CsBaFe3O6 (P21) was studied in r2SCAN+U, where its maximum local magnetic moment equals 3.69 μ_B, its magnetic polarization J equals 0.00 T and its ferromagnetic stabilization energy relative to the lowest competing magnetic order equals -308.5 meV per magnetic atom. Within r2SCAN+U, Ti2O3 (Cmcm) is found to have a cell volume per atom of 11 Å3/atom. When Ti2O3 (R-3c) is measured, the volume is 10.53 Å³/atom (diffraction). Within r2SCAN, orthorhombic WAlAuO6 (Pbcm) is found to have a formation energy per atom of -1.9 eV/atom. Within r2SCAN, monoclinic Ca5GeP2 (C2) is found to have a formation energy per atom of -1.1 eV/atom. the monoclinic Ga2Mn3Li4Te9 (100) surface (C2) was studied in r2SCAN, where its vacuum work function equals 5.4 eV. Within r2SCAN, hexagonal Al3MnCa2 (P63/mmc) is found to have a theoretical density of 2.84 g/cc, an energy relative to competing phases of -24 meV per atom, a cohesive energy E_c of 3.35 eV/atom and a total DOS at the Fermi energy of 0.36 per eV per atom. Within r2SCAN+U+rVV10, MnSnVO6 (Pbcn) is found to have a cell volume per atom of 11 Å3/atom. monoclinic Fe2Ni3Mg6O12 (C2/m) was studied in r2SCAN+U (remark: the magnetic order is undecided), where its maximum local magnetic moment equals 4.01 μ_B, its magnetic polarization J equals 0.42 T and its ferromagnetic stabilization energy relative to the lowest competing magnetic order equals -53 meV per magnetic atom. C14 Fe2Sc was studied in r2SCAN, where its theoretical density equals 5.93 g/cc, its energy relative to competing phases equals 18 meV per atom, its cohesive energy E_c equals 4.60 eV/atom and its total DOS at the Fermi energy equals 0.69 per eV per atom. monoclinic Pd4AgNa7Te8 (Cm) was studied in r2SCAN+rVV10, where its bulk elastic modulus equals 32 GPa. Co4Pd6Pt4Be (I4/mmm) (double counting: fixed, bands: pbesol, kelvin: 600) was studied in PBEsol+DMFT at 600 K with a fixed double counting, paramagnetic, where its DMFT-calculated electronic gap of the paramagnet equals 0.0 eV, its DMFT quasiparticle mass enhancement m*/m_b equals 2.76, its DMFT Sommerfeld coefficient C_el/T per formula unit equals 240.2 mJ/(mol K²), its maximum single-axis long-lived local moment of the paramagnetic phase from DMFT equals 1.31 μ_B and its maximum instantaneous local moment along a single axis (DMFT) equals 1.82 μ_B. Within r2SCAN, hexagonal MgS (P63/m) is found to have a theoretical density of 1.91 g/cc and a cohesive energy E_c of 3.77 eV/atom. When MgS (Fm-3m) is measured, the density is 2.68 g/cm³ (pycnometry) and the cohesive energy is 739 kJ/mol, or 3.83 eV per atom (heats of formation). orthorhombic AlAu (Pnma) (spin-paired calculation) was studied in r2SCAN, where its shear modulus μ equals 28.1 GPa and its E equals 77.9 GPa. Within r2SCAN, hexagonal NbN (P-62m) is found to have a theoretical density of 7.75 g/cc, an energy relative to competing phases of -103 meV per atom, a cohesive energy E_c of 6.95 eV/atom and a total DOS at the Fermi energy of 0.12 per eV per atom. Measurements on NbN (NaCl type, Fm-3m) find a cohesive energy of 7.405 eV per atom. Measurements on NbN (cubic, Fm-3m) find a density of 8.47 g/cm³ (298 K). Within r2SCAN, the monoclinic PdCu4O5 (112) surface (C2/c) is found to have a surface formation energy of 1.1 J/m2. Within r2SCAN, hexagonal MoZnN2 (P-6m2) is found to have a formation energy per atom of -0.3 eV/atom.